ζ-FeZn13, +0.8% (001) biaxial strain by DFT-PBEsol -> unit-cell edge length a 10.66 Å, lattice constant b 7.490 Å, lattice parameter c 4.953 Å, crystal density 7.750 g/cm3, mean NN distance 2.521 Å, minimum first-shell distance around Zn 2.477 Å [experiment: FeZn13 (C2/m): a = 13.424, b = 7.608, c = 5.061 Å (on the paper's own axes); unstrained FeZn13 (monoclinic, C2/m): density 7.18 g/cm³]
LiFeRhO4 (Imma) by PBE+U -> unit-cell edge length a 5.961 Å, lattice constant b 6.119 Å, lattice parameter c 8.441 Å
monoclinic RuCoNi (C2/m), ε_[010] = +3%, uniaxial by DFT-r2SCAN -> unit-cell edge length a 9.154 Å, lattice constant b 2.709 Å, lattice parameter c 6.009 Å, crystal density 10.16 g/cm3, mean NN distance 2.467 Å, minimum first-shell distance around Ru 2.545 Å
orthorhombic Y4Al4Ge3Si (Amm2), +1% (001) biaxial strain by DFT-PBEsol -> unit-cell edge length a 11.54 Å, lattice constant b 4.056 Å, lattice parameter c 10.22 Å, crystal density 4.925 g/cm3, mean NN distance 2.766 Å, minimum first-shell distance around Ge 2.707 Å